According to DFT-r2SCAN, CoNiSi₄ (space group C2/m) has a density of states within about 0.4 eV of the Fermi energy of 0.162 states/eV per atom.
According to vdW-DF-cx, a neutral Mo vacancy in TiMoN2 (space group P-6m2) (36-atom cell) has a density of states within about 0.4 eV of the Fermi energy of 0.433 states/eV per atom.
According to r2SCAN+D3(BJ)-ATM, Th2Zn (space group I4/mcm) has a density of states within about 0.4 eV of the Fermi energy of 1.006 states/eV per atom.
At the DFT-PBEsol level, Mn₄Ru₂SiGe (space group P4̄m2) (remark: doubtful) shows a density of states within about 0.4 eV of the Fermi energy of 0.491 states/eV per atom, a largest on-site spin moment of 2.599 μ_B and a Mn₂RuSi–Mn₂RuGe mixing energy (F4̄3m endmembers as reference) of 1.951 meV/atom.
According to DFT-PBE, YS (space group Immm) has a density of states within about 0.4 eV of the Fermi energy of 0.447 states/eV per atom, a direction-averaged Drude plasma frequency of 6.725 eV and a directionally averaged resistivity–mean free path product of 10.14 10⁻¹⁶ Ω m².
According to DFT-PBE, β-Co has a density of states within about 0.4 eV of the Fermi energy of 1.108 states/eV per atom, a spin polarization near the Fermi level of -70.21 %, a Voigt–Reuss–Hill shear modulus of 110.1 GPa, a Young's modulus (Voigt–Reuss–Hill average) of 287.6 GPa, a C11 of 325.0 GPa and a C12 of 209.5 GPa. Experimentally, it has a Young's modulus of 199.7 GPa (β (fcc), 298 K), a C11 of 225 GPa (298 K) and a C12 of 160 GPa (298 K). Experimentally, Co (P63/mmc) has a shear modulus of 74.82 GPa (polycrystal, 298 K).
At the DFT-PBEsol level, Cu_{Ni} (next to 8 Co, 2 Mn and 2 Ni) in MnCo₄Ni₃ (space group P4̄m2) (16.7% Cu) shows a density of states within about 0.4 eV of the Fermi energy of 1.193 states/eV per atom, a spin polarization near the Fermi level of -41.50 %, a net spin magnetic moment per cell of 21.95 μ_B and a largest on-site spin moment of 2.905 μ_B.
According to DFT (LDA), Zr₂CS MAX phase (space group P6₃/mmc) has a density of states within about 0.4 eV of the Fermi energy of 0.216 states/eV per atom.
At the RPBE level, W substituting for Zr (site 3 of 3) in Zr5Al2C3 (space group C2/m) (1 in 15) shows a density of states within about 0.4 eV of the Fermi energy of 0.337 states/eV per atom.
According to optB88-vdW, SnSi2Ge (space group P3m1) (remark: doubtful) has a density of states within about 0.4 eV of the Fermi energy of 0.078 states/eV per atom.
According to DFT-PBE, TaAl₅ (space group P6₃22) has a density of states within about 0.4 eV of the Fermi energy of 0.472 states/eV per atom.
At the DFT-PBE level, v_{Si}⁰ in VSi₂ (space group P3₁12) (27-atom cell) shows a density of states within about 0.4 eV of the Fermi energy of 0.510 states/eV per atom.
At the DFT-PBE level, Ag₅AuIn₂ (space group C222) shows a density of states within about 0.4 eV of the Fermi energy of 0.282 states/eV per atom.
According to DFT-r2SCAN, Sb_{Nb} in Hf₂Ti₂NbN₅ (space group R3m) (1 in 4) has a density of states within about 0.4 eV of the Fermi energy of 0.378 states/eV per atom.
According to DFT-PBEsol, Zn_{Pt} in RuIrPtNiAl₄ (space group Pmmm) (1 in 4) has a density of states within about 0.4 eV of the Fermi energy of 0.351 states/eV per atom.
According to DFT-r2SCAN, Sr3LaSi8 (space group R32) (remark: doubtful) has a density of states within about 0.4 eV of the Fermi energy of 0.329 states/eV per atom.
At the DFT-r2SCAN level, cubic Nb₃Sn (remark: doubtful: the average over energy may be far from the value at the Fermi level itself, and can even change the other way) shows a density of states within about 0.4 eV of the Fermi energy of 1.105 states/eV per atom.
At the AM05 level, V₂WC₃ (space group P6̄2c) shows a density of states within about 0.4 eV of the Fermi energy of 0.755 states/eV per atom.
At the WC+SOC level, Au (space group Cmcm) (under +0.8% of biaxial strain in the (11-20) plane) (remark: doubtful) shows a density of states within about 0.4 eV of the Fermi energy of 0.317 states/eV per atom.
At the DFT-r2SCAN level, Mg substituting for Li in LiHg3 (space group P63/mmc) (under +1.2% of biaxial strain in the (0001) plane, 16.7% Mg) shows a density of states within about 0.4 eV of the Fermi energy of 0.276 states/eV per atom.
According to DFT (LDA), Nb₂MoN₃ (space group Cmcm) has a density of states within about 0.4 eV of the Fermi energy of 0.321 states/eV per atom.
According to PW91, Ta₃Nb₃C₂N₄ (space group Pm) has a density of states within about 0.4 eV of the Fermi energy of 0.249 states/eV per atom.
According to DFT-PBEsol, Ni3Sn-type LaAl₃ (space group P6₃/mmc) has a density of states within about 0.4 eV of the Fermi energy of 0.350 states/eV per atom and a frequency of the highest optical mode at Γ in the computed cell of 318.8 1/cm.
At the DFT-PBE level, V_{Hf}⁰ in HfZrSi₂ (space group Pmn2₁) (32-atom cell) shows a density of states within about 0.4 eV of the Fermi energy of 0.375 states/eV per atom.
According to DFT-PBEsol, hcp Cd (space group P63/mmc) has a density of states within about 0.4 eV of the Fermi energy of 0.269 states/eV per atom, a direction-averaged Drude plasma frequency of 7.967 eV, a Drude plasma frequency for light polarized in the basal plane of 7.592 eV, a c-axis unscreened plasma energy of 8.669 eV, a directionally averaged resistivity–mean free path product of 12.15 10⁻¹⁶ Ω m² and a basal-plane resistivity scaling figure of merit (ρ_0λ) of 12.94 10⁻¹⁶ Ω m².
According to DFT-PBEsol, HfTiSi₂ (space group P2₁/m) (under -0.8% of biaxial strain in the (001) plane (on the ordered crystal's own axes)) (remark: doubtful: the average over energy may be far from the value at the Fermi level itself, and can even change the other way) has a density of states within about 0.4 eV of the Fermi energy of 0.353 states/eV per atom.
According to DFT-PBE, HFeSe₂ (space group Pnnm) (under +0.8% of biaxial strain in the (001) plane (on the ordered crystal's own axes)) (remark: doubtful: the average over energy may be far from the value at the Fermi level itself, and can even change the other way) has a density of states within about 0.4 eV of the Fermi energy of 0.572 states/eV per atom and a spin polarization near the Fermi level of -14.70 %.
According to DFT (LDA), a neutral Ti vacancy (site 2 of 3) in ZrTi3Si4 (space group Pm) (32-atom cell) has a density of states within about 0.4 eV of the Fermi energy of 0.491 states/eV per atom.
At the r2SCAN+D3(BJ) level, InSnO₃Br (space group Pmmm) shows a density of states within about 0.4 eV of the Fermi energy of 0.065 states/eV per atom.
According to DFT-PBEsol, Cᵢ⁰ in HfZrTiN₃ (space group P3m1) (24-atom cell) has a density of states within about 0.4 eV of the Fermi energy of 0.296 states/eV per atom.
At the DFT-r2SCAN level, a neutral Si vacancy in HfTiGe2Si2 (space group F222) (36-atom cell) shows a density of states within about 0.4 eV of the Fermi energy of 0.408 states/eV per atom.
According to DFT-PBE, Co₃Ni₂Si₁₀ (space group C2/m) has a density of states within about 0.4 eV of the Fermi energy of 0.219 states/eV per atom.